PBE predicts that TiO2-II [Pbcn] (+1% biaxial strain in the (010) plane) has a V/N of 10.6 Å³/atom. When unstrained TiO2 (P42/mnm) is measured, the volume is 10.39 Å³/atom (diffraction).
PBE+D3 gives a 2D slab of Sb4Ga2Se6Te3 (in-plane εxx = εyy = +1%) (remark: doubtful) an ionization potential (IP) of 4.69 eV.
PBEsol gives Al7Ge2Si7 [P3m1] (on the lattice of Sn7Ge2Si7) a N(E) within ~0.4 eV of EF of 0.508 states/eV per atom.
SevenNet-0 (machine-learned potential) gives ZrCuLa2S6 [Fm-3m, no. 225] a minimum optical phonon frequency ω_min at the Γ point (imaginary modes negative) of -166.2 cm-1.
PW91 predicts that VTi2WO8 [C2/m, no. 12] has a N(E) within ~0.4 eV of EF of 0.500 states/eV per atom, a spin polarisation of the electronic states near the Fermi level of 44.88 % and a max. atomic spin moment ms of 1.748 Bohr magnetons.
PBE+U predicts that BeGd2Ge3 [Fmmm] has a formation energy per atom of -0.59 eV atom⁻¹.
PBEsol gives Bi3Ba4 [I-43d, no. 220] a formation energy per atom of -0.97 eV atom⁻¹.
PBE+D3(BJ) gives strontium hydride chloride [P4/nmm, no. 129] an εs of 8.8.